Simulation summary

Q: What does GGA-PBEsol give for trigonal Ag2HgTiO4 (space group P-3m1, trigonal)?
A: The lattice constant a is 3.137 angstrom, the c-axis length is 12.88 angstrom, the crystal density is 7.990 g/cm³ and the average nearest-neighbor distance is 2.044 angstrom.

Q: What does GGA-PBEsol give for Sc2InGaO6 (space group P-6m2)?
A: The ΔHf is -2.61 eV per atom.

Task: estimate the PBE+D3(BJ) result for hexagonal NbWSe4 (space group P-6m2, hexagonal).
Answer: min. optical phonon freq. at Γ (imag. as negative) 25.30 cm^-1

Q: What does HSE06@PBE give for wurtzite MgS (space group P6_3mc, hexagonal)?
A: The theoretical minimum direct band gap is 4.373 eV.

When unstrained CuI (P63mc) is measured, the volume is 28.51 Å³/atom (diffraction).
Task: estimate the GGA-PBE result for wurtzite CuI (space group P6_3mc, hexagonal) (+2% uniaxial strain along [0001]).
Answer: volume 28.4 Å3/atom

Task: estimate the PET-OMAD-S (machine-learned potential) result for trigonal InAlP2 (space group P3m1, trigonal).
Answer: elastic tensor component C44 29.23 GPa, Poisson's ratio νH in the Hill approximation 0.296, empirical Vickers hardness estimate 5.195 GPa, speed of sound (longitudinal, polycrystalline) 5.664 km/s, aggregate shear-wave velocity VS 3.048 km/s and Debye temperature ΘD from the average sound velocity 357.1 K

Task: estimate the GGA-PBE result for InCuSn (space group I4/mmm).
Answer: volume 22.0 Å3/atom

Task: estimate the MACE-MPA-0 (machine-learned potential) result for tetragonal HfVS4 (space group P-4m2, tetragonal) (remark: doubtful; without LO-TO splitting).
Answer: highest optical phonon frequency at Γ 306 cm^-1

Task: estimate the PET-OMAD-S (machine-learned potential) result for orthorhombic TaNbP2 (space group Pmm2, orthorhombic) (-2% biaxial strain in the (001) plane).
Answer: volume 15.2 Å3/atom

Task: estimate the GGA-PBEsol result for cubic Co (space group Fm-3m, cubic) (no spin) (remark: doubtful).
Answer: E − E(FM start) 129.4 meV per Co atom

Q: What does PBE+D3(BJ) give for monoclinic WSnS2Te2 (space group Cm, monoclinic)?
A: The electronic density of states near the Fermi level (within about 0.4 eV) is 0.362 states/eV per atom.

Task: estimate the GGA-PBE result for tetragonal HfZr2GeO8 (space group P-4m2, tetragonal) (at 2.5 GPa).
Answer: volumetric change -1.576 %